Zn₄HgS₅ in I-4m2, No. 119 by r²SCAN => average electron effective mass 0.18 mₑ
LuLiSiCO₆ in R3, No. 146 by r²SCAN+D3(BJ)-ATM (remark: doubtful) => average electron effective mass 0.97 mₑ
TaBiSe₄ in I4₁/a, No. 88 by r²SCAN => average electron effective mass 0.49 mₑ
Ba₄SbTe₂Cl in I4/mmm, No. 139 by r²SCAN+D3(BJ) (remark: doubtful) => average electron effective mass 0.39 mₑ
PbSnSSe in C2/m by vdW-DF2 (remark: doubtful) => average electron effective mass 0.15 mₑ
CaSiF₆ in Fm-3m, No. 225 by HSE06 => average electron effective mass 0.63 mₑ
Zn₃Be₂S₃Te₂ in R3m, No. 160 by r²SCAN => average electron effective mass 0.23 mₑ
CaMnCl6 in C2 by rVV10 => average electron effective mass 1.57 mₑ
NaSrN in I4mm, No. 107 by SCAN => average electron effective mass 0.17 mₑ
Zn₃MgSe₂STe in Cm, No. 8 by PBEsol+D3 => average electron effective mass 0.12 mₑ
Au₂AgTeSe₃Br in Cm, No. 8 by TASK (remark: doubtful) => average electron effective mass 0.47 mₑ
WMoO4 in R3m by r²SCAN+rVV10 => average electron effective mass 0.63 mₑ
GaCuAg₂F₆ in C2/m, No. 12 by r²SCAN+SOC => average electron effective mass 0.89 mₑ
InScNa₂I₆ in R3, No. 146 by PBEsol => average electron effective mass 1.01 mₑ
SnGeS4 in I-4 by mBJ => average electron effective mass 0.67 mₑ
LiAgGa2Se4 in I-42m by BEEF-vdW => average electron effective mass 0.14 mₑ
GaLi₅O₄ in P2/m, No. 10 by MS-PBEl => average electron effective mass 0.53 mₑ
Ag₂BeI₂Br₂ in Fmm2, No. 42 by rSCAN => average electron effective mass 0.28 mₑ
InNa₄I₅ in Immm, No. 71 by r²SCAN+D4 (remark: doubtful) => average electron effective mass 0.34 mₑ
In₂Na₂Se₃Te in C2, No. 5 by AK13 => average electron effective mass 0.86 mₑ
Ba8SiGe3O16 in Pm by r²SCAN => average electron effective mass 0.44 mₑ
SnZrBa₂N₄ in I-4, No. 82 by PBEsol => average electron effective mass 0.43 mₑ
Ga₂CdS₄ in P-42m, No. 111 by N12 => average electron effective mass 0.23 mₑ; vs lab value: Ga2CdS4 (I-4): electron mass = 0.21 m_e (single crystal, along c, 10 K, analysis of measured exciton spectra)
CsLiZnSe2 in I-4m2 by PBEsol => average electron effective mass 0.19 mₑ
In₂CuLiTe₄ in I-42m, No. 121 by r²SCAN => average electron effective mass 0.11 mₑ
ZnCd₂MgSe₄ in R3m, No. 160 by SCAN+rVV10 => average electron effective mass 0.12 mₑ
KBSiS₄ in I-4, No. 82 by r²SCAN => average electron effective mass 0.81 mₑ
Ga₄Se₅S in Cm, No. 8 by r²SCAN+D3(BJ) => average electron effective mass 0.17 mₑ
Zn₃CdSe₂Te₂ in Pm, No. 6 by PBEsol => average electron effective mass 0.07 mₑ
Mg₂Sr₃BaP₄ in Cm, No. 8 by PBEsol => average electron effective mass 0.41 mₑ
BeCsBrCl₂ in Cc, No. 9 by MS2 => average electron effective mass 0.43 mₑ
Al₅Ga₂P₄As₃ in R3m, No. 160 by PBEsol => average electron effective mass 0.34 mₑ